First-principles data

| compound | symmetry | case | theory | remark | result | experimental value |
|---|---|---|---|---|---|---|
| ordered TiSnS3.5Se0.5 | No. 156 | - | PET-OMat-S+D3(BJ) (machine-learned potential) | without LO-TO splitting | highest-frequency Γ mode without LO–TO splitting 378 1/cm | - |
| lanthanum scandium aluminum oxide (La2ScAlO6) | No. 123 | at 5 GPa | DFT (PBEsol) | - | lowest optical phonon frequency at Γ (imaginary shown as negative) -136.5 1/cm | - |
| TiSiC2 | P63mc | -3% uniaxial strain along [0001] | DFT (PBE) | - | avg. transverse strain εT 0.703 % | - |
| ordered Ga0.25Al0.75P0.5As0.5 | No. 160 | - | DFT (PBEsol) | - | lattice constant a 3.937 angstrom; unit cell dimension c 38.57 angstrom; ρ 3.488 g/cm³; ⟨dNN⟩ 2.389 angstrom | - |
| S4 Se2 Sn3 | - | atomically thin sheet | DFT (PBEsol) | - | ⟨dNN⟩ 2.600 angstrom; thickness d from the bottommost to the topmost atom 3.110 angstrom; lattice constant a 3.699 angstrom; cell length b 19.20 angstrom; ⟨dNN⟩ (Sn site, 6-fold coordination) 2.617 angstrom | - |
| 2H-SiC | P63mc | - | PET-OMat-S (machine-learned potential) | - | mean atomic volume 11 Å³ per atom | volume = 10.34 Å³/atom (diffraction) |
| Ge1 Ni3 Pd3 Si2 | No. 174 | - | DFT (PBEsol) | - | enthalpy of formation -0.6 eV atom⁻¹ | - |
| W-Nb compound WNb2 | No. 164 | - | r2SCAN meta-GGA | without LO-TO splitting | highest-frequency Γ mode without LO–TO splitting 215 1/cm | - |
| ordered ZnS0.75Te0.25 | No. 8 | - | DFT (PBE) | - | lattice constant a 14.76 angstrom; cell length b 3.985 angstrom; unit cell dimension c 6.880 angstrom; ρ 4.500 g/cm³; ⟨dNN⟩ 2.401 angstrom; cell angle beta (conventional cell) 117.7 deg | - |
| ordered Ba0.5Sr0.5PbO3 | No. 44 | - | WC | - | mh* (harmonic average over directions) 2.159 m₀ | - |
| potassium sodium manganese fluoride (KNaMnF5) | No. 12 | - | r2SCAN meta-GGA | - | highest spin moment of any atom 3.760 μ_B | - |
| TiMoS5 | Pmn21 | at 4 GPa | DFT (PBEsol) | - | ρ 3.674 g/cm³; ⟨dNN⟩ 2.199 angstrom; minimum distance from S to its nearest neighbors 2.058 angstrom; distance from S to its farthest first-shell neighbor 2.387 angstrom; volume change -14.09 % | - |
| Cd2Hg2S3Se | P3m1 | - | PBE0 | - | computed minimum direct band gap 1.287 eV | - |
| hafnium molybdenum nitride (HfMoN2) | No. 187 | - | MACE-MPA-0 (machine-learned potential) | - | mean atomic volume 12 Å³ per atom | - |
| Pt-Ni-Al compound Pt3NiAl4 | No. 146 | +1% biaxial strain in the (0001) plane, other dimensions held | DFT (PBEsol) | - | ⟨dNN⟩ 2.521 angstrom; minimum distance from Ni to its nearest neighbors 2.500 angstrom; distance from Ni to its farthest first-shell neighbor 2.611 angstrom | - |
| Cu2TeSe | P-6m2 | -1% biaxial strain in the (0001) plane | DFT (PBE) | - | lowest optical phonon frequency at Γ (imaginary shown as negative) 83.84 1/cm | - |